| Compound | Symmetry | System | Method | Remark | Result | experimental value |
|---|---|---|---|---|---|---|
| K2Na5AgSe4 | Cm | - | DFT-PBE | - | volumetric mass density 3.119 g cm⁻³; average nearest-neighbour interatomic distance 2.917 Å; lattice parameter a 17.65 Å; lattice parameter b 4.542 Å; c lattice constant 8.900 Å; angle between the a and c axes of the conventional cell 113.0 ° | - |
| ScInAl2O6 | P-3m1 | - | SevenNet-l3i5 (machine-learned potential) | - | V/N 10.9 Å3/atom | - |
| InGaS2 | P-3m1 | freestanding sheet, 2 layers | r2SCAN+D3(BJ) | - | energy of cleavage 0.28 J m⁻² | - |
| WNbO4 (010) surface | Cmmm | 3.5 Å film | DFT-PBEsol | - | specific surface energy 1.44 J m⁻² | - |
| W4Se5Te3 | P3m1 | iodine-on-selenium substitution (ISe) (site 3 of 5), 20% I | PBE+D3(BJ) | - | calculated occupied-unoccupied gap 0.000 eV | - |
| Zr3SiO8 | Cmmm | bismuth-on-zirconium substitution (BiZr) (site 2 of 2), 1 in 6 | DFT-r2SCAN | - | substitutional energy 8.27 eV | - |
| RuRhGa2 (110) surface | Fm-3m | 4.2 Å film | DFT-PBEsol | - | work function 4.84 eV | - |
| 6H-PbI2 | P3m1 | sheet, 3 layers | PBE+D3(BJ) | - | E_vac − E_VBM 6.17 eV | - |
| LaIrGe3 | I4mm | neutral Ir-on-Ge antisite (4-fold site), 25-atom cell | RPBE | - | DOS within ~0.4 eV of EF 0.354 states/eV per atom | - |
| ZrFePdSi2 | I-4m2 | - | DFT-PBE | - | lowest zone-center optical phonon frequency (negative if imaginary) 131.0 cm⁻¹ | - |
| Ta6SnGe | Pm-3 | neutral tantalum vacancy defect (VTa), 32-atom cell | DFT-PBEsol | doubtful | DOS within ~0.4 eV of EF 0.850 states/eV per atom | - |
| Ga2SeS | P-6m2 | - | HSE06@PBE | - | calculated maximum bandgap in the neighbourhood of the Fermi energy 2.007 eV; calculated occupied-unoccupied gap 2.007 eV | - |
| SiGe2C5 | I-42m | - | SCAN | - | mixing enthalpy with respect to P-4m2 Si3Ge and P-4m2 GeC3 -277.9 meV per atom | - |
| YF3 (10-10) surface | P-3m1 | 10.2 Å film | PBE0@PBE | - | E_vac − E_VBM 11.08 eV | - |
| TiPdSi2 | Pmn21 | - | PET-MAD-S 1.6 (machine-learned potential) | - | lowest zone-center optical phonon frequency (negative if imaginary) 82.58 cm⁻¹ | - |
| CdZnO2 (11-20) surface | R3m | 3.4 Å film | PET-OMat-S (machine-learned potential) | - | specific surface energy 0.52 J m⁻² | - |
| Nb2S3Se | P3m1 | tantalum-on-niobium substitution (TaNb) (site 4 of 4), 25% Ta | PBE+D3(BJ) | doubtful | DOS within ~0.4 eV of EF 0.669 states/eV per atom | - |
| trigonal BaSi2 | - | - | DFT-PBE | - | V/N 25.6 Å3/atom | volume = 25.20 Å³/atom (diffraction) |
| ScAlN2 | P3m1 | C substituting for N (next to 1 Al and 3 Sc), 1 in 18 | DFT-PBEsol | - | substitutional energy 5.10 eV | - |
| Mg3P2 (0001) surface | P-3m1 | 13.0 Å film | DFT-PBEsol | - | electron affinity 2.20 eV | - |
| In (001) surface | I4/mmm | 11.3 Å film | DFT-PBEsol | - | work function 4.09 eV | In (I4/mmm): work function = 4.12 eV |
| LiPt (11-20) surface | P-6m2 | 6.9 Å film | DFT-PBE | - | specific surface energy 1.43 J m⁻² | - |
| Pb2CGe | R3m | (11-20) surface, 6.1 Å film | DFT-PBE | doubtful: the cells may differ in a second way, such as a distortion that only some of them made, so their differences needn't come from the stated change | work function 3.27 eV | - |
| TiTaSi4 | C2/m | - | DFT-r2SCAN | - | formation energy per atom -0.40 eV/atom | - |